Calculated properties

According to r²SCAN, Ac2LaO6Y (P2_1/c) has a volume of 17.1 Å³ per atom. According to r²SCAN, BiCa2O6Tl (R3) has a volume of 14.4 Å³ per atom. At the r²SCAN level, Al3Th (P6_3/mmc) shows a volume of 21.2 Å³ per atom. When CaO4Tl2 (Cmcm) is measured, the volume is 13.72 Å³/atom (diffraction). At the r²SCAN level, CaO4Tl2 (Fd-3m) shows a volume of 15.7 Å³ per atom.